Calculations on BN [P-6m2] (at 1.5 GPa) with rev-vdW-DF2 yield a unit cell dimension a of 2.507 Å, a c-axis lattice parameter of 6.262 Å, a theoretical density of 2.418 g/cm³, an avg. NN distance r_NN of 1.448 Å, a minimum first-shell distance around B of 1.448 Å and a d_max from B to its first coordination shell of 1.448 Å. Experiment gives BN (hexagonal B12) at ambient pressure a density of 2.25 g/cm³ (X-ray density). Experiment gives BN (α, hexagonal, P-6m2) at ambient pressure a = 2.504, c = 6.661 Å.

With PBE, we obtain for Fe2 Rb1 S3 [Cmcm] a unit cell dimension a of 9.177 Å, a cell length b of 11.57 Å, a c-axis lattice parameter of 5.175 Å, a theoretical density of 3.546 g/cm³, an avg. NN distance r_NN of 2.359 Å and a minimum first-shell distance around S of 2.134 Å. In the lab, it shows a = 9.22, b = 11.243, c = 5.445 Å (powder X-ray diffraction, on the paper's own axes).

Calculations on Gd3 Ir2 La5 Pb2 [F-43m] with PBE+U yield a unit cell dimension a of 14.29 Å.

With r²SCAN, we obtain for Hf1 La1 Na1 O6 Ti1 [F-43m] a unit cell dimension a of 7.947 Å, a theoretical density of 6.410 g/cm³ and an avg. NN distance r_NN of 2.122 Å.